r2SCAN meta-GGA run on (100)-oriented CoZnSn surface (Ama2, orthorhombic), 10.3-Å-thick slab finished: electronic density of states near the Fermi level (within about 0.2 eV) = 0.606 states/eV per atom
GGA-PBEsol run on (100)-oriented NbW4Mo surface (C2/m, monoclinic), 11.7-Å-thick slab finished: electronic density of states near the Fermi level (within about 0.2 eV) = 0.682 states/eV per atom
r2SCAN meta-GGA run on (010)-oriented Ni3Si4 surface (C2/m, monoclinic), 7.2-Å-thick slab finished: electronic density of states near the Fermi level (within about 0.2 eV) = 0.493 states/eV per atom
HSE06 hybrid DFT run on TaIrCo (P63/mmc), (10-10) surface, 7.3 Å film finished: electronic density of states near the Fermi level (within about 0.2 eV) = 0.236 states/eV per atom
r2SCAN meta-GGA run on (100)-oriented BaPtAuBi2 surface (P21/m, monoclinic), 10.0-Å-thick slab finished: electronic density of states near the Fermi level (within about 0.2 eV) = 0.398 states/eV per atom
GGA-PBEsol run on TiGa2, film with its surfaces parallel to the (001) planes, around 12 Å in thickness finished: electronic density of states near the Fermi level (within about 0.2 eV) = 0.419 states/eV per atom
GGA-PBEsol run on (11-20)-oriented Cu2AsCl surface (P3m1, trigonal), 6.6-Å-thick slab (remark: doubtful) finished: electronic density of states near the Fermi level (within about 0.2 eV) = 0.244 states/eV per atom
GGA-PBEsol run on SrRuSi2, film with its surfaces parallel to the (010) planes, film thickness ~8 Å, plane indexed on the ordered lattice, Fe replacing the outermost Ru atoms finished: electronic density of states near the Fermi level (within about 0.2 eV) = 0.589 states/eV per atom, spin polarization ratio near the Fermi energy = -31.30 %, maximum local spin moment = 1.609 Bohr magnetons
GGA-PBEsol run on MgMnGe (P4/nmm, tetragonal) finished: electronic density of states near the Fermi level (within about 0.2 eV) = 0.547 states/eV per atom, spin polarization ratio near the Fermi energy = -19.14 %, maximum local spin moment = 2.003 Bohr magnetons; vs experimental value: ordered moment = 2.9 μB (powder, for Mn, 2 K, neutron diffraction)
r2SCAN meta-GGA run on CuAl5, film with its surfaces parallel to the (110) planes, approximately 9 Å thick, {111} in cubic notation (remark: doubtful) finished: electronic density of states near the Fermi level (within about 0.2 eV) = 0.436 states/eV per atom
OFR2 run on MgPd3P, film with its surfaces parallel to the (010) planes, thickness t ≈ 8 Å (ordered-cell indices) finished: electronic density of states near the Fermi level (within about 0.2 eV) = 0.542 states/eV per atom
mBEEF run on HfTi2Al2 (P4/mbm) finished: electronic density of states near the Fermi level (within about 0.2 eV) = 0.996 states/eV per atom
r2SCAN+SOC run on (100)-oriented Pd8CuIn2 surface (C2/m, monoclinic), 20.0-Å-thick slab finished: electronic density of states near the Fermi level (within about 0.2 eV) = 0.504 states/eV per atom
r2SCAN meta-GGA run on SrIrPdGa2 (P4/nmm, tetragonal) finished: electronic density of states near the Fermi level (within about 0.2 eV) = 0.477 states/eV per atom
GGA-PBEsol run on OsTe2, film with its surfaces parallel to the (010) planes, around 13 angstroms thick, outermost tellurium swapped out for sulfur finished: electronic density of states near the Fermi level (within about 0.2 eV) = 0.444 states/eV per atom
HSE06 hybrid DFT run on (110)-oriented Ni4Cu surface (I4/m, tetragonal), 11.7-Å-thick slab (remark: doubtful: the cells may be in different spin or electronic states, so their differences needn't come from the stated change) finished: electronic density of states near the Fermi level (within about 0.2 eV) = 0.239 states/eV per atom, spin polarization ratio near the Fermi energy = -13.83 %, maximum local spin moment = 1.024 Bohr magnetons